First-principles data

[GLLB-SC] hexagonal SiO₂ (space group P6₂22, hexagonal), under uniaxial strain of -3% in the [11̄00] direction: computed electronic band gap = 9.7 eV [measured: unstrained SiO2 (quartz, P3121): band gap 9.0 eV (approximate)]
[MACE-MPA-0 (machine-learned potential)] orthorhombic CdCsI₂Br (space group Fmmm, orthorhombic): highest Γ-point phonon frequency of the simulation cell = 127.6 cm⁻¹, relative energy E_rel (reference: Pmmm ordering) = 5.200 meV atom⁻¹
[PBE] monoclinic Ga₃AlP₃As (space group Cm, monoclinic): avg. NN distance at the Al site (4 neighbors) = 2.412 Å
[PBE] orthorhombic Al₃InPSbAs₂ (space group Amm2, orthorhombic): computed electronic band gap = 0.0 eV
[PBEsol] Sc5In2N7 (space group I4/mmm), at 6 GPa: volume change = -2.760 %
[PBE] tetragonal Gd₂O₂Te (space group I4/mmm, tetragonal): cell volume per atom = 20 Å3/atom [measured: volume 19.67 Å³/atom (diffraction)]
[LDA] thallium bromide TlBr, freestanding sheet, both in-plane lattice constants changed by +0.8%: energy difference ΔE with respect to the unstrained lattice = 0.600 meV atom⁻¹, mean in-plane 2D stress (positive = tensile) = 0.236 N/m
[r2SCAN] tetragonal cobalt niobium fluoride CoNbF₆ (space group P4₂/mcm, tetragonal): net spin moment = 0.5 Bohr magnetons per atom
[PBE] tetragonal lithium indium oxide LiInO₂ (space group P4/mmm, tetragonal): lowest optical-branch frequency at the BZ center (negative for an imaginary mode) = -396.3 cm⁻¹
[r2SCAN] rhombohedral manganese iridium mercury germanide Mn₂Ir₄HgGe (space group R3̄m, rhombohedral): net spin moment = 1.1 Bohr magnetons per atom
[PET-OMAD-S (machine-learned potential)] monoclinic Hg₂Zn₂Se₃Te (space group Pm, monoclinic), under uniaxial strain of -2.4% in the [100] direction: energy difference ΔE with respect to the unstrained lattice = 3.803 meV atom⁻¹, uniaxial stress (tension positive) = -1.850 GPa
[PBE] rock-salt TaC, ε_biax = -1.6% in the (001) plane: mean density of states in a window of roughly ±0.2 eV centred on E_F = 0.311 states/eV per atom, average electron speed at the Fermi level = 9.611 10⁵ m/s, mean biaxial stress (tension positive) = -13.62 GPa
[r2SCAN] rhombohedral thallium bismuth sulfide TlBiS₂ (space group R3̄m, rhombohedral), pressure: 2 GPa: lattice parameter a = 4.073 Å, unit-cell edge length c = 21.91 Å, mass density = 7.557 g cm⁻³, average nearest-neighbor distance = 2.905 Å, distance from sulfur to the closest atom in its first coordination shell = 2.826 Å, maximum first-shell S–neighbour separation r_max = 3.143 Å [measured: TlBiS2 (rhombohedral, R-3m) at ambient pressure: a = 4.15 Å]
[Tersoff (force field)] rhombohedral Ge₇Si₃ (space group R3m, rhombohedral), ε_biax = -0.5% in the (112̄0) plane: cell volume per atom = 22 Å3/atom
[MACE-MPA-0 (machine-learned potential)] rhombohedral ZnCdSSe (space group R3m, rhombohedral): cell volume per atom = 25 Å3/atom
[PBEsol] cubic perovskite CdCsCl₃, ε_biax = +2% in the (001) plane: lowest optical-branch frequency at the BZ center (negative for an imaginary mode) = 46.31 cm⁻¹, average electronic part of the relative permittivity = 3.547, orientationally averaged refractive index in the long-wavelength limit = 1.883, birefringence (n_e − n_o) = 0.003 [measured: unstrained CdCsCl3 (P63/mmc): refractive index 1.75 (at 589 nm, along c, grain immersion in white light)]
[PBEsol] AlCoPtNi (space group Pmmm), +2% uniaxial strain along [001]: net spin moment = 0.5 Bohr magnetons per atom
[PBEsol] rhombohedral lutetium aluminum oxide LuAlO₃ (space group R3c, rhombohedral) (remark: doubtful: it includes the strain energy of another functional's geometry): heat of formation = -3.3 eV/atom
[MACE-MPA-0 (machine-learned potential)] monoclinic strontium hafnium tin oxide Sr₂HfSnO₆ (space group C2/m, monoclinic) (remark: without LO-TO splitting): highest optical phonon frequency at Γ = 734 cm⁻¹
[PBE+D3(BJ)] orthorhombic tungsten molybdenum selenide W₃MoSe₈ (space group Pmm2, orthorhombic): lattice parameter a = 3.280 Å, unit-cell parameter b = 12.77 Å, unit-cell edge length c = 5.682 Å, mass density = 8.922 g cm⁻³, average nearest-neighbor distance = 2.533 Å, distance from selenium to the closest atom in its first coordination shell = 2.530 Å
[PW91] hexagonal indium thallium carbide InTl₃C₃ (space group P6̄m2, hexagonal) (remark: doubtful: it includes the strain energy of another functional's geometry): heat of formation = 1.5 eV/atom
[PET-OMat-S (machine-learned potential)] Ta2TiN3 (space group P-6): second-order elastic constant C44 = 161.8 GPa
[PBEsol] trigonal cadmium zinc telluride CdZnTe₂ (space group P3m1, trigonal): mass density = 5.784 g cm⁻³, average nearest-neighbor distance = 2.695 Å, lattice parameter a = 4.425 Å, unit-cell edge length c = 14.66 Å, avg. NN distance at the Te site (4 neighbors) = 2.725 Å
[PBEsol] tetragonal lead calcium tin oxide PbCaSn₂O₆ (space group P4/mmm, tetragonal), pressure: 8 GPa: cell volume per atom = 13 Å3/atom